Within DFT (PBEsol), CoCd (P6/mmm) (spins parallel) is found to have a net magnetic moment μ of 0.64 μ_B/atom. MgEu2H6 (P-3m1) was studied in HSE06 hybrid DFT, where its net magnetic moment μ equals 1.56 μ_B/atom. Within DFT (PBEsol), MnSmGe (P4/nmm) is found to have a net magnetic moment μ of 2.73 μ_B/atom. Within PBEsol+U, HgMnBr2 (C2/m) is found to have a net magnetic moment μ of 0.00 μ_B/atom. UIn3 (Pm-3m) was studied in PBEsol+SOC (remark: not the ground state), where its net magnetic moment μ equals 0.56 μ_B/atom. Within DFT-LDA, FeNi3 (I4/mmm) (using the Ni3Sn cell parameters) is found to have a net magnetic moment μ of 1.16 μ_B/atom. When unstrained FeNi3 (Pm-3m) is measured, the saturation moment per atom is 1.183 μB (magnetic induction). CrTi2N3 (I4/mmm) was studied in HSE06 hybrid DFT, where its net magnetic moment μ equals 0.32 μ_B/atom. Within SCAN+rVV10, RhK2CsO2 (I4/mmm) is found to have a net magnetic moment μ of 0.33 μ_B/atom. Ni3CoLa4O10 (P-1) was studied in HSE06 hybrid DFT, where its net magnetic moment μ equals 0.28 μ_B/atom. Within LDA+SOC, Li3NiO2 (P42/mnm) is found to have a net magnetic moment μ of 0.17 μ_B/atom. Within HSE06 hybrid DFT, Cd5FeY (P4/mmm) (remark: not the ground state) is found to have a net magnetic moment μ of 0.00 μ_B/atom. Al2CoIr (P4/mmm) was studied in r2SCAN meta-GGA, where its net magnetic moment μ equals 0.10 μ_B/atom. Within DFT (PBEsol), Y2Mo2O7 (Fd-3m) (at 10 GPa) is found to have a net magnetic moment μ of 0.36 μ_B/atom. Ba2FePbO6 (Fm-3m) was studied in DFT (PBEsol) (remark: not the ground state), where its net magnetic moment μ equals 0.35 μ_B/atom. Co2In2Cu (R3m) was studied in vdW-DF2, where its net magnetic moment μ equals 0.34 μ_B/atom. Within DFT (PBEsol), PtNi5Fe4 (Amm2) is found to have a net magnetic moment μ of 1.38 μ_B/atom. GaNiPtMn (F-43m) (under an applied pressure of 4 GPa) was studied in DFT-LDA, where its net magnetic moment μ equals 0.99 μ_B/atom. Within DFT-LDA, Ga2PdCo2IrMn2 (P-4m2) is found to have a net magnetic moment μ of 1.11 μ_B/atom. PbCoZrLi (P4222) was studied in HSE12, where its net magnetic moment μ equals 0.39 μ_B/atom. Within WC, MoCuF6 (P-3) is found to have a net magnetic moment μ of 0.29 μ_B/atom. Within r2SCAN meta-GGA, SrBiFeNbO6 (R3) (-1.5% biaxial strain in the (0001) plane) is found to have a net magnetic moment μ of 0.40 μ_B/atom. Within r2SCANh, HfCrRuAl (F-43m) is found to have a net magnetic moment μ of 0.75 μ_B/atom. Ir2PdCu3Fe6 (P4/mmm) was studied in SCAN+rVV10, where its net magnetic moment μ equals 1.44 μ_B/atom. Within DFT (PBEsol), Fe14CoPb (Cmmm) is found to have a net magnetic moment μ of 2.15 μ_B/atom.